DFT results

1. barium lead zirconium oxide (Ba2PbZrO6) (space group P4/mmm, No. 123): MACE-MPA-0 (machine-learned potential) compression modulus 119 GPa
2. AsAuLi2O4 (space group P-42m, No. 111): r2SCAN meta-GGA (remark: doubtful) hole conductivity effective mass (directional harmonic mean) 3.572 m_0
3. Fe5Pt3 intermetallic (space group Im-3m, No. 229): DFT (PBE) formation energy 0.0 eV atom⁻¹
4. B4Sb3P (space group P-43m): DFT (PBEsol) (remark: without LO-TO splitting) highest-frequency Γ mode without LO–TO splitting 667 1/cm
5. ilmenite-type zinc metasilicate: PBE+D3(BJ) formation energy -2.2 eV atom⁻¹; vs expt.: ZnSiO3 (phase not stated): formation enthalpy = -1260 kJ/mol, or -2.612 eV/atom (298 K)
6. tetragonal dimolybdenum nitride, +2% biaxial strain in the (110) plane, other dimensions held: DFT (PBE) electronic DOS in a window of about ±0.2 eV centered on the Fermi energy 0.739 states/eV per atom, strain energy 18.19 meV/atom, mean in-plane stress σ_∥ (positive = tensile) 11.78 GPa
7. IrCu (space group R-3m), started as CuPt type: DFT (PBEsol) calculated band gap E_g 0.0 eV
8. LiZnH2 (space group P4/mmm): DFT (PBEsol) electronic DOS in a window of about ±0.2 eV centered on the Fermi energy 0.154 states/eV per atom, average band velocity magnitude at E_F 9.273 10⁵ m/s
9. bismuth aluminum oxide (BiAl3O6) (space group R3, No. 146): PBE0 calculated lowest direct bandgap 4.707 eV
10. indium aluminum oxide (InAlO3) (space group Cm, No. 8), -2.25% uniaxial strain along [001]: PW91 calculated lowest direct bandgap 1.722 eV
11. titanium tantalum germanide (TiTaGe4) (space group F222, No. 22), -0.5% biaxial strain in the (100) plane: DFT (PBE) longest Ta–X distance (X = first-shell neighbor) 2.919 Å, ε_⊥ (normal to the (100) plane) 0.289 %
12. MoS3TeW (space group P3m1, No. 156), +3% biaxial strain in the (0001) plane, other dimensions held: DFT-LDA strain energy 25.92 meV/atom, mean in-plane stress σ_∥ (positive = tensile) 7.324 GPa
13. niobium manganese silicide (NbMnSi2) (space group Pmn21, No. 31): PET-OMat-S (machine-learned potential) formation energy -0.4 eV atom⁻¹
14. rock-salt HfN (space group Fm-3m): DFT (PBE) electronic DOS in a window of about ±0.2 eV centered on the Fermi energy 0.314 states/eV per atom, average band velocity magnitude at E_F 10.58 10⁵ m/s, isotropic shear modulus μ (Hill approximation) 153.1 GPa, Hill Young's modulus E_H 385.7 GPa, elastic stiffness coefficient c12 112.2 GPa, elastic stiffness coefficient c44 114.7 GPa; vs expt.: shear modulus = 141 GPa (isotropic average), Young's modulus = 498 GPa (rock salt, orientation average from single-crystal elastic constants), C12 = 119 GPa (rock salt), C44 = 150 GPa (rock salt)
15. NiPb2 intermetallic (space group Pnnm, No. 58): DFT (PBE) (remark: without LO-TO splitting) highest-frequency Γ mode without LO–TO splitting 187 1/cm
16. Sc3TiN4 (space group Pm-3m): DFT-LDA electronic DOS in a window of about ±0.2 eV centered on the Fermi energy 0.168 states/eV per atom
17. MnBr2, sheet: r2SCAN meta-GGA (remark: not the ground state) IP 6.5 eV
18. O3Pb2SSr2 (space group Fmm2, No. 42), +1.6% biaxial strain in the (001) plane, other dimensions held: rev-vdW-DF2 strain energy 3.873 meV/atom, mean in-plane stress σ_∥ (positive = tensile) 1.981 GPa
19. Ba2STe (space group R-3m, No. 166), +1.5% biaxial strain in the (0001) plane: r2SCAN meta-GGA ε_⊥ (normal to the (0001) plane) -1.411 %
20. tungsten(IV) selenide, 2D slab: MACE-MPA-0 (machine-learned potential) (remark: without LO-TO splitting) highest-frequency Γ mode without LO–TO splitting 296 1/cm
21. Pb2ScNbO6 (space group P4/mmm): DFT (PBEsol) minimum optical phonon frequency ω_min at the Γ point (imaginary modes negative) -197.1 1/cm
22. Ge3O8Pb5 (space group Imm2, No. 44): HSE06 hybrid DFT calculated lowest direct bandgap 1.712 eV
23. Pd2HgAg intermetallic (space group C2/m, No. 12): DFT (PBE) shortest bond length from Ag to its first coordination sphere 2.849 Å, longest Ag–X distance (X = first-shell neighbor) 2.986 Å
24. zinc-blende CdTe (space group F-43m), +1.6% uniaxial strain along [001]: DFT (PBE) density 5.538 g/cm^3, mean nearest-neighbor separation 2.859 Å, shortest bond length from Te to its first coordination sphere 2.859 Å, longest Te–X distance (X = first-shell neighbor) 2.859 Å, avg. transverse strain ε_T -0.617 %; vs expt.: unstrained CdTe (F-43m): density = 5.849 g/cm³
25. K2RuCl3Br3 (space group R3m): DFT (PBE) formation energy -1.1 eV atom⁻¹
26. rubidium iron tantalum oxide (RbFe2TaO6) (space group Imm2, No. 44): PBE+U maximum local spin moment 4.210 Bohr magnetons
27. As3Ga3N4Sb2 (space group P3m1, No. 156): r2SCAN+rVV10 calculated band gap E_g 0.0 eV
28. GeSiO4 (space group P21/c), -1% uniaxial strain along [100]: DFT (PBEsol) calculated lowest direct bandgap 2.814 eV
29. C2Ge3Si3 (space group Cm, No. 8): PET-OMAD-S (machine-learned potential) formation energy 0.3 eV atom⁻¹
30. tantalum niobium nitride (TaNb3N4) (space group C2, No. 5), +1.5% shear strain between [100] and [001]: rVV10 (remark: doubtful: the k-points may have missed a band edge, or a crossing of bands) electron effective mass 0.52 m_0
31. beta-plumbous fluoride: PET-OMAD-S (machine-learned potential) mean atomic volume 17 Å³ per atom; vs expt.: volume = 17.46 Å³/atom (diffraction)
32. S5SeSn3 (space group P3m1, No. 156), at 1.5 GPa: r2SCAN+rVV10 mean atomic volume 22 Å³ per atom